Calculated properties

Within r²SCAN+U, MnThI6 in R3 (remark: the magnetic order is undecided) is found to have a maximum on-site magnetic moment of 4.65 μB, a net magnetization of 0.00 T and a lowest energy among non-FM spin configurations, referenced to FM of 0.0 meV per magnetic atom. Cs2NaRuCl6 in P-3m1 was studied in r²SCAN, where its maximum on-site magnetic moment equals 0.75 μB, its net magnetization equals 0.04 T and its lowest energy among non-FM spin configurations, referenced to FM equals 0.0 meV per magnetic atom. V2NiGa in Ama2 was studied in r²SCAN, where its maximum on-site magnetic moment equals 1.07 μB, its net magnetization equals 0.00 T, its magnitude of the spin polarisation P at the Fermi energy equals 0.0 % and its lowest energy among non-FM spin configurations, referenced to FM equals -33 meV per magnetic atom. La2CoMnO6 in R-3 was studied in r²SCAN+U, where its maximum on-site magnetic moment equals 2.76 μB, its net magnetization equals 0.59 T and its lowest energy among non-FM spin configurations, referenced to FM equals 15 meV per magnetic atom. Experiment gives La2CoMnO6 (P21/c) a saturation moment per atom of 0.568 μB (powder, 5 K, vibrating-sample magnetometry at 5 T). Within r²SCAN+rVV10, KFe3CuAs4 in P2 (remark: the magnetic order is undecided) is found to have a maximum on-site magnetic moment of 2.83 μB, a net magnetization of 0.18 T and a magnitude of the spin polarisation P at the Fermi energy of 22 %. La2Mn7O10 in I-4m2 was studied in r²SCAN+U, where its maximum on-site magnetic moment equals 4.01 μB, its net magnetization equals 0.22 T and its lowest energy among non-FM spin configurations, referenced to FM equals -157 meV per magnetic atom. Cr3MoO8 in Immm was studied in PBE+U, where its maximum on-site magnetic moment equals 2.30 μB, its net magnetization equals 0.74 T, its magnitude of the spin polarisation P at the Fermi energy equals 100 % and its lowest energy among non-FM spin configurations, referenced to FM equals 17 meV per magnetic atom. Within r²SCAN, BaPbV2O6 in I4mm is found to have a maximum on-site magnetic moment of 0.69 μB, a net magnetization of 0.00 T and a lowest energy among non-FM spin configurations, referenced to FM of -31 meV per magnetic atom. Ca2MnTiN4 in R-3m was studied in r²SCAN (remark: the magnetic order is undecided), where its maximum on-site magnetic moment equals 2.79 μB, its net magnetization equals 0.39 T and its lowest energy among non-FM spin configurations, referenced to FM equals 0.0 meV per magnetic atom. Within r²SCAN+U, Cs3V4F12 in R3m (remark: the magnetic order is undecided) is found to have a maximum on-site magnetic moment of 2.25 μB, a net magnetization of 0.00 T and a lowest energy among non-FM spin configurations, referenced to FM of -3 meV per magnetic atom. AgMnF6 in P-1 was studied in r²SCAN+U, where its maximum on-site magnetic moment equals 2.46 μB, its net magnetization equals 0.23 T and its lowest energy among non-FM spin configurations, referenced to FM equals -18 meV per magnetic atom. Within r²SCAN, CaFeAs in Pnma (remark: the magnetic order is undecided) is found to have a maximum on-site magnetic moment of 2.98 μB, a net magnetization of 0.59 T, a magnitude of the spin polarisation P at the Fermi energy of 98 % and a lowest energy among non-FM spin configurations, referenced to FM of 3.3 meV per magnetic atom. NaSrTiRuO6 in I-4 was studied in r²SCAN+rVV10, where its maximum on-site magnetic moment equals 1.42 μB, its net magnetization equals 0.00 T and its lowest energy among non-FM spin configurations, referenced to FM equals -134 meV per magnetic atom. Within r²SCAN, Sc6AmO12 in R-3 is found to have a maximum on-site magnetic moment of 3.21 μB, a net magnetization of 0.16 T and a lowest energy among non-FM spin configurations, referenced to FM of 1 meV per magnetic atom. KSrRuO4 in P4/nmm was studied in r²SCAN+rVV10, where its maximum on-site magnetic moment equals 1.28 μB, its net magnetization equals 0.00 T and its lowest energy among non-FM spin configurations, referenced to FM equals -95 meV per magnetic atom. Within r²SCAN, CsFe(CO3)2 in R-3 is found to have a maximum on-site magnetic moment of 3.96 μB, a net magnetization of 0.00 T and a lowest energy among non-FM spin configurations, referenced to FM of -31 meV per magnetic atom. Within r²SCAN, ScTi2Se4 in C2/m is found to have a maximum on-site magnetic moment of 0.91 μB, a net magnetization of 0.18 T, a magnitude of the spin polarisation P at the Fermi energy of 14 % and a lowest energy among non-FM spin configurations, referenced to FM of 5 meV per magnetic atom. Mn4Si in C2/m was studied in r²SCAN, where its maximum on-site magnetic moment equals 3.34 μB, its net magnetization equals 0.00 T, its magnitude of the spin polarisation P at the Fermi energy equals 0.0 % and its lowest energy among non-FM spin configurations, referenced to FM equals -166 meV per magnetic atom. Within r²SCAN, Lu10Mn13C18 in I-43m (remark: the magnetic order is undecided) is found to have a maximum on-site magnetic moment of 4.09 μB, a net magnetization of 0.11 T, a magnitude of the spin polarisation P at the Fermi energy of 44 % and a lowest energy among non-FM spin configurations, referenced to FM of -95 meV per magnetic atom. KSrFeIrO6 in I-4 was studied in r²SCAN+U, where its maximum on-site magnetic moment equals 3.96 μB, its net magnetization equals 0.00 T and its lowest energy among non-FM spin configurations, referenced to FM equals -53 meV per magnetic atom. Within r²SCAN+rVV10, MnCl3 in C2/m is found to have a maximum on-site magnetic moment of 3.56 μB, a net magnetization of 0.00 T and a lowest energy among non-FM spin configurations, referenced to FM of -33 meV per magnetic atom. Within r²SCAN, Fe2OCl4 in P-1 is found to have a maximum on-site magnetic moment of 3.43 μB, a net magnetization of 0.00 T and a lowest energy among non-FM spin configurations, referenced to FM of -259 meV per magnetic atom. K2MgFeF6 in P4/mmm was studied in r²SCAN, where its maximum on-site magnetic moment equals 3.40 μB, its net magnetization equals 0.00 T and its lowest energy among non-FM spin configurations, referenced to FM equals -235 meV per magnetic atom. Li4Sn in Imma was studied in r²SCAN, where its maximum on-site magnetic moment equals 0.06 μB, its net magnetization equals 0.04 T, its magnitude of the spin polarisation P at the Fermi energy equals 6 % and its lowest energy among non-FM spin configurations, referenced to FM equals 13 meV per magnetic atom.